Computed values

DFT (PBEsol) run on orthorhombic WNbO5 [Amm2, no. 38], -1.2% biaxial strain in the (001) plane finished: a-axis length = 3.780 angstrom, lattice constant b = 3.761 angstrom, c-axis lattice parameter = 13.07 angstrom, density = 6.375 g/cm3, mean nearest-neighbour distance = 1.903 angstrom, d_min(Nb–first shell) = 1.890 angstrom
PBE+D3(BJ) run on monoclinic W4S5Se3 [Pm, no. 6], Pm order with 35% unlike pairs finished: a-axis length = 5.539 angstrom, lattice constant b = 3.199 angstrom, c-axis lattice parameter = 12.40 angstrom, density = 8.556 g/cm3, mean nearest-neighbour distance = 2.439 angstrom, β (conventional cell) = 90.02 °
rev-vdW-DF2 run on orthorhombic molybdenum(VI) oxide (MoO3) [Cmcm, no. 63] finished: a-axis length = 3.768 angstrom, lattice constant b = 14.42 angstrom, c-axis lattice parameter = 3.748 angstrom, density = 4.697 g/cm3, mean nearest-neighbour distance = 1.802 angstrom, d_min(Mo–first shell) = 1.679 angstrom [expt.: MoO3 (molybdite, Pnma): density = 4.72 g/cm³ (calculated from X-ray cell)]
DFT (PBEsol) run on WS2, sheet finished: a-axis length = 3.146 angstrom, mean nearest-neighbour distance = 2.400 angstrom, separation of the outermost nuclei along the surface normal = 3.137 angstrom, d_min(W–first shell) = 2.400 angstrom, d_max from W to its first coordination shell = 2.400 angstrom
PBE+D3(BJ) run on hexagonal MoWS2Te2 [P-6m2, no. 187], +1% uniaxial strain along [0001] finished: a-axis length = 3.314 angstrom, c-axis lattice parameter = 13.00 angstrom, density = 8.047 g/cm3, mean nearest-neighbour distance = 2.572 angstrom, d_min(W–first shell) = 2.704 angstrom, d_max from W to its first coordination shell = 2.704 angstrom
r2SCAN meta-GGA run on berthierite (FeSb2S4) [Pnma, no. 62] finished: a-axis length = 11.29 angstrom, lattice constant b = 3.644 angstrom, c-axis lattice parameter = 13.85 angstrom, density = 4.982 g/cm3, mean nearest-neighbour distance = 2.365 angstrom, d_min(Fe–first shell) = 2.252 angstrom [expt.: a = 11.401, b = 3.758, c = 14.148 Å (diffraction, on the paper's own axes), density = 4.645 g/cm³ (berthierite, calculated from X-ray cell)]
DFT (PBEsol) run on orthorhombic Ni2FeMoP2 [Amm2, no. 38] finished: a-axis length = 7.238 angstrom, lattice constant b = 9.910 angstrom, c-axis lattice parameter = 5.715 angstrom, density = 8.047 g/cm3, mean nearest-neighbour distance = 2.242 angstrom, d_min(Fe–first shell) = 2.272 angstrom
DFT (PBE) run on rhombohedral NiCoTiSi3 [R3m, no. 160], -1% biaxial strain in the (0001) plane finished: a-axis length = 3.802 angstrom, c-axis lattice parameter = 19.70 angstrom, density = 5.043 g/cm3, mean nearest-neighbour distance = 2.332 angstrom, d_min(Ni–first shell) = 2.366 angstrom, d_max from Ni to its first coordination shell = 2.550 angstrom
DFT (PBE) run on tetragonal niobium mononitride (NbN) [I4_1md, no. 109], -1.5% biaxial strain in the (001) plane finished: a-axis length = 2.867 angstrom, c-axis lattice parameter = 10.40 angstrom, density = 8.306 g/cm3, mean nearest-neighbour distance = 2.200 angstrom, d_min(N–first shell) = 2.200 angstrom, d_max from N to its first coordination shell = 2.259 angstrom [expt.: unstrained NbN (fcc, Fm-3m): density = 8.4 g/cm³ (298 K)]
PBE+D3(BJ) run on α-stannous oxide, -0.8% biaxial strain in the (001) plane finished: a-axis length = 3.807 angstrom, c-axis lattice parameter = 4.770 angstrom, density = 6.471 g/cm3, mean nearest-neighbour distance = 2.236 angstrom, d_min(Sn–first shell) = 2.236 angstrom, d_max from Sn to its first coordination shell = 2.236 angstrom [expt.: unstrained SnO (litharge type (B10), P4/nmm): a = 3.796 Å; unstrained SnO (tetragonal, PbO (red) type, P4/nmm): density = 6.4 g/cm³ (X-ray)]
DFT (PBEsol) run on C14 Laves phase Fe2Nb (remark: doubtful) finished: a-axis length = 4.716 angstrom, c-axis lattice parameter = 7.755 angstrom, density = 9.098 g/cm3, mean nearest-neighbour distance = 2.466 angstrom, d_min(Fe–first shell) = 2.299 angstrom, d_max from Fe to its first coordination shell = 2.417 angstrom [expt.: a = 4.838, c = 7.885 Å (C14 Laves, powder XRD)]
PBE+D3(BJ) run on Al4Te2SeS [P3m1], -1.5% biaxial strain in the (0001) plane finished: a-axis length = 3.798 angstrom, c-axis lattice parameter = 16.66 angstrom, density = 3.784 g/cm3, mean nearest-neighbour distance = 2.506 angstrom, d_min(Se–first shell) = 2.473 angstrom, d_max from Se to its first coordination shell = 2.473 angstrom
PBE+D3(BJ) run on Mo4S2Se3Te3 [P3m1] finished: a-axis length = 3.324 angstrom, c-axis lattice parameter = 25.87 angstrom, density = 7.163 g/cm3, mean nearest-neighbour distance = 2.539 angstrom
r2SCAN meta-GGA run on defect chalcopyrite cadmium gallium selenide [I-4, no. 82], -1% biaxial strain in the (001) plane finished: a-axis length = 5.755 angstrom, c-axis lattice parameter = 10.94 angstrom, density = 5.205 g/cm3, mean nearest-neighbour distance = 2.453 angstrom, d_min(Cd–first shell) = 2.650 angstrom, d_max from Cd to its first coordination shell = 2.650 angstrom [expt.: unstrained CdGa2Se4 (defect chalcopyrite, I-4): a = 5.73, c = 10.7 Å (298 K), density = 5.32 g/cm³]
DFT (PBEsol) run on WNbS2Se2, atomically thin sheet finished: a-axis length = 3.295 angstrom, lattice constant b = 5.717 angstrom, mean nearest-neighbour distance = 2.452 angstrom, separation of the outermost nuclei along the surface normal = 3.249 angstrom, d_min(W–first shell) = 2.396 angstrom, d_max from W to its first coordination shell = 2.541 angstrom
r2SCAN meta-GGA run on trigonal Ga5InAs5Sb [P3m1, no. 156], +1.2% biaxial strain in the (0001) plane finished: a-axis length = 4.151 angstrom, c-axis lattice parameter = 20.28 angstrom, density = 5.266 g/cm3, mean nearest-neighbour distance = 2.497 angstrom, d_min(In–first shell) = 2.592 angstrom, d_max from In to its first coordination shell = 2.650 angstrom
DFT (PBEsol) run on tetragonal SnMnAg2S4 [I-42m, no. 121], +1% biaxial strain in the (001) plane finished: a-axis length = 5.618 angstrom, c-axis lattice parameter = 11.48 angstrom, density = 4.743 g/cm3, mean nearest-neighbour distance = 2.414 angstrom, d_min(Ag–first shell) = 2.494 angstrom, d_max from Ag to its first coordination shell = 2.494 angstrom [expt.: unstrained SnMnAg2S4 (agmantinite, orthorhombic, Pmn21): density = 4.574 g/cm³ (natural mineral, from X-ray cell)]
DFT (PBEsol) run on rhombohedral Al5P3As2 [R3m, no. 160] finished: a-axis length = 3.927 angstrom, c-axis lattice parameter = 48.10 angstrom, density = 2.929 g/cm3, mean nearest-neighbour distance = 2.386 angstrom, d_min(P–first shell) = 2.370 angstrom, d_max from P to its first coordination shell = 2.391 angstrom
r2SCAN meta-GGA run on orthorhombic H2HgSnO4 [Pmc2_1, no. 26], +1% biaxial strain in the (001) plane finished: a-axis length = 3.304 angstrom, lattice constant b = 4.964 angstrom, c-axis lattice parameter = 10.92 angstrom, density = 7.141 g/cm3, mean nearest-neighbour distance = 1.444 angstrom, d_min(Hg–first shell) = 2.277 angstrom
DFT (PBEsol) run on rhombohedral AlSc2InO6 [R3, no. 146] finished: a-axis length = 5.218 angstrom, c-axis lattice parameter = 13.99 angstrom, density = 4.948 g/cm3, mean nearest-neighbour distance = 1.977 angstrom
DFT (PBE) run on monoclinic GeSi2O6 [C2, no. 5], +1.5% biaxial strain in the (010) plane finished: a-axis length = 8.935 angstrom, lattice constant b = 4.977 angstrom, c-axis lattice parameter = 5.669 angstrom, density = 2.961 g/cm3, mean nearest-neighbour distance = 1.657 angstrom, d_min(O–first shell) = 1.638 angstrom
r2SCAN meta-GGA run on trigonal Cd4Se3Te [P3m1, no. 156], +1.5% uniaxial strain along [0001] finished: a-axis length = 4.394 angstrom, c-axis lattice parameter = 14.62 angstrom, density = 5.528 g/cm3, mean nearest-neighbour distance = 2.687 angstrom, d_min(Se–first shell) = 2.663 angstrom, d_max from Se to its first coordination shell = 2.683 angstrom
DFT (PBEsol) run on Ti3VO8 [Cmmm], -2.4% biaxial strain in the (100) plane finished: a-axis length = 6.519 angstrom, lattice constant b = 6.338 angstrom, c-axis lattice parameter = 5.688 angstrom, density = 4.558 g/cm3, mean nearest-neighbour distance = 1.900 angstrom, d_min(Ti–first shell) = 1.916 angstrom
DFT (PBE) run on trigonal NbLiNaO2 [P3m1, no. 156], at 5 GPa finished: a-axis length = 2.897 angstrom, c-axis lattice parameter = 8.265 angstrom, density = 4.280 g/cm3, mean nearest-neighbour distance = 2.096 angstrom, d_min(O–first shell) = 1.931 angstrom, d_max from O to its first coordination shell = 2.280 angstrom
DFT (PBE) run on monoclinic NbTa2N3 [Cm, no. 8], -1.6% biaxial strain in the (001) plane finished: a-axis length = 7.602 angstrom, lattice constant b = 2.907 angstrom, c-axis lattice parameter = 5.929 angstrom, density = 12.86 g/cm3, mean nearest-neighbour distance = 2.201 angstrom, d_min(Ta–first shell) = 2.197 angstrom
DFT (PBE) run on tetragonal Zn2Mg3S5 [I4/mmm, no. 139], at 20 GPa finished: a-axis length = 3.454 angstrom, c-axis lattice parameter = 24.42 angstrom, density = 4.149 g/cm3, mean nearest-neighbour distance = 2.421 angstrom, average distance from the S site to its 6 nearest neighbors = 2.442 angstrom
DFT (PBE) run on hexagonal tungsten mononitride [P-6m2, no. 187] finished: a-axis length = 2.866 angstrom, c-axis lattice parameter = 2.900 angstrom, density = 15.92 g/cm3, mean nearest-neighbour distance = 2.200 angstrom [expt.: a = 2.893, c = 2.826 Å (hexagonal, WC type (Bh), possibly oxygen-containing), density = 15940 kg/m³ (hexagonal)]
r2SCAN meta-GGA run on trigonal In6SbAs5 [P3m1, no. 156] finished: a-axis length = 4.374 angstrom, c-axis lattice parameter = 21.46 angstrom, density = 5.536 g/cm3, mean nearest-neighbour distance = 2.657 angstrom, d_min(As–first shell) = 2.631 angstrom, d_max from As to its first coordination shell = 2.667 angstrom
DFT (PBEsol) run on tetragonal magnesium niobate (MgNb2O6) [P4_2/mnm, no. 136] finished: a-axis length = 4.723 angstrom, c-axis lattice parameter = 9.150 angstrom, density = 4.981 g/cm3, mean nearest-neighbour distance = 1.986 angstrom [expt.: MgNb2O6 (magnocolumbite, Pbcn): density = 4.99 g/cm³]
DFT (PBEsol) run on monoclinic Al5CuCo [Cm, no. 8], +0.5% biaxial strain in the (010) plane finished: a-axis length = 8.816 angstrom, lattice constant b = 2.780 angstrom, c-axis lattice parameter = 8.072 angstrom, density = 4.326 g/cm3, mean nearest-neighbour distance = 2.535 angstrom, d_min(Al–first shell) = 2.472 angstrom
DFT (PBE) run on cubic GaNi2Ru [Fm-3m, no. 225] finished: a-axis length = 5.859 angstrom, density = 9.519 g/cm3, mean nearest-neighbour distance = 2.537 angstrom, d_min(Ga–first shell) = 2.537 angstrom, d_max from Ga to its first coordination shell = 2.537 angstrom
DFT (PBE) run on orthorhombic Co3Ho2C6 [Cmmm, no. 65] finished: a-axis length = 7.259 angstrom, lattice constant b = 7.912 angstrom, c-axis lattice parameter = 3.529 angstrom